Simulation summary

KCuTe (potassium copper telluride) (P63/mmc, hexagonal), (11-20) facet, 8.8 Å thick
functional: PET-OMat-S+D3(BJ) (machine-learned potential)
γ_surf: 0.54 J/m2

RbNaHgF6 (P312), neutral Rb interstitial, 27-atom cell
functional: r2SCAN
maximum atomic displacement in the host lattice: 0.328 Å

NaTePO5 (P-1, triclinic)
functional: LC-ωPBE
theoretical band gap: 10.32 eV
expt.: band gap = 3.83 eV (powder, 298 K, UV-vis-NIR diffuse reflectance)

Sc2TiVO6 (R3), neutral V vacancy, 40-atom cell
functional: r2SCAN
remark: not the ground state
theoretical largest E_g near the Fermi energy: 2.198 eV
theoretical HOMO-LUMO energy gap ΔE_HL: 0.000 eV

Y2Sc3GaN6 (yttrium scandium gallium nitride) (C2/m, monoclinic), (100) facet, 20.6 Å thick
functional: PBEsol
γ_surf: 0.96 J/m2

Pt-Ni-Al compound PtNi5Al6 (Pmmm, orthorhombic), neutral vacancy on the Ni sublattice (V_Ni) (site 1 of 3), 24-atom simulation cell, with respect to the elemental phases
functional: r2SCAN
formation energy E_f: 1.08 eV

Sr3BiO6 (strontium bismuth oxide) (R-3, rhombohedral), Sb dopant on a Bi site (Sb_Bi) (site 2 of 2), substituted fraction x = 1/4
functional: PBEsol
density of states N(E) averaged over approximately E_F ± 0.4 eV: 0.871 states/eV per atom

In2GeSTe2 (I4mm), (110) surface, 11.8 Å film
functional: HSE06
remark: doubtful
density of states N(E) averaged over approximately E_F ± 0.2 eV: 0.225 states/eV per atom

AlB2-type MgB2 (P6/mmm)
functional: SCAN+rVV10
density of states N(E) averaged over approximately E_F ± 0.4 eV: 0.201 states/eV per atom

VAlO3 (vanadium aluminum oxide) (P21/m, monoclinic), (100) facet, 14.7 Å thick
functional: r²SCAN+D3(BJ)
remark: not the ground state
γ_surf: 1.85 J/m2

Ti-Co-Al compound TiCoAl (I4mm, tetragonal), neutral vacancy on the Co sublattice (V_Co), 27-atom simulation cell, with respect to the elemental phases
functional: r2SCAN
formation energy E_f: 1.22 eV

Sr2CoZnO2Se2 (Cm, monoclinic), neutral vacancy on the Co sublattice (V_Co), 32-atom simulation cell, with respect to the elemental phases
functional: HSE06
remark: doubtful: it includes the strain energy of another functional's geometry
formation energy E_f: 4.76 eV